h-ScN in P63/mmc; SevenNet-l3i5 (machine-learned potential); volume: 14 Å³/atom [lab value: ScN (Fm-3m): volume = 11.39 Å³/atom (diffraction)]
pyrite-type osmium diselenide, -1.2% biaxial strain in the (001) plane; GGA-PBEsol; volume: 17 Å³/atom [lab value: unstrained OsSe2 (Pa-3): volume = 17.52 Å³/atom (diffraction)]
rhombohedral Hg4 Pb1 Se1 Te4 in #160; GGA-PBEsol; volume: 35 Å³/atom
1T-tantalum diselenide in #164; rev-vdW-DF2; volume: 22 Å³/atom [lab value: TaSe2 (P63/mmc): volume = 21.75 Å³/atom (diffraction)]
orthorhombic barium chloride; GGA-PBEsol; volume: 28 Å³/atom [lab value: volume = 29.24 Å³/atom (diffraction)]
orthorhombic ordered Cd₀.₇₅Zn₀.₂₅Te₀.₅Se₀.₅ in #35, -0.75% uniaxial strain along [010]; PET-OMAD-S (machine-learned potential); volume: 29 Å³/atom
In2Ga3Al3N8 in Pm, -1% biaxial strain in the (001) plane; r²SCAN; volume: 12 Å³/atom
hexagonal zirconium carbide (ZrC) in #194, started as NiAs type; rSCAN; volume: 14 Å³/atom [lab value: ZrC (Fm-3m): volume = 12.98 Å³/atom (298 K, diffraction)]
monoclinic titanium monoxide; GGA-PBE; volume: 11 Å³/atom [lab value: volume = 10.80 Å³/atom (diffraction)]
hexagonal As1 Be1 Na1 in #194, started as P63/mmc; PET-MAD-S 1.6 (machine-learned potential); volume: 19 Å³/atom [lab value: volume = 18.85 Å³/atom (diffraction)]
wurtzite silicon carbide, +2% biaxial strain in the (0001) plane; GFN1-xTB (tight binding); volume: 12 Å³/atom [lab value: unstrained SiC (P63mc): volume = 10.34 Å³/atom (diffraction)]
cubic Co1 Ti1 in #221, -1.5% biaxial strain in the (001) plane; GGA-PBEsol; volume: 13 Å³/atom
tetragonal Ni1 Si2 Ti1 in #123; MACE-MPA-0 (machine-learned potential); volume: 13 Å³/atom
SnGe5Se6 in Pm; PET-OMat-S (machine-learned potential); volume: 25 Å³/atom
tetragonal SZO (SrZrO₃) in #99; GGA-PBE; volume: 15 Å³/atom [lab value: SrZrO3 (Pnma): volume = 13.79 Å³/atom (diffraction)]
tetragonal ordered Ba₀.₅Sr₀.₅TiO₃ in #123, at 3 GPa; GGA-PBE; volume: 12 Å³/atom
orthorhombic ordered Hf₀.₂₅Zr₀.₇₅Si₂ in #38; GGA-PBE; volume: 17 Å³/atom
monoclinic Al13 Os4 in #12; GGA-PBE; volume: 16 Å³/atom
Sr2TiMnO6 in P4/mmm, +2% uniaxial strain along [100]; GGA-PBEsol (remark: not the ground state); volume: 12 Å³/atom
tetragonal Al2 Au2 Th1 in #129, +1.5% biaxial strain in the (110) plane; TPSS; volume: 20 Å³/atom
cubic gold (Au) in #229; GGA-PBE; volume: 18 Å³/atom [lab value: Au (Fm-3m): volume = 16.96 Å³/atom (diffraction)]
tetragonal O5 Pb2 Sn2 Te1 in #97, at 2 GPa; r²SCAN; volume: 16 Å³/atom
orthorhombic S8 Ta1 W3 in #25, -1% biaxial strain in the (010) plane; PBE+D3(BJ); volume: 17 Å³/atom
trigonal Cd5 Mg1 Se6 in #156; revPBE; volume: 31 Å³/atom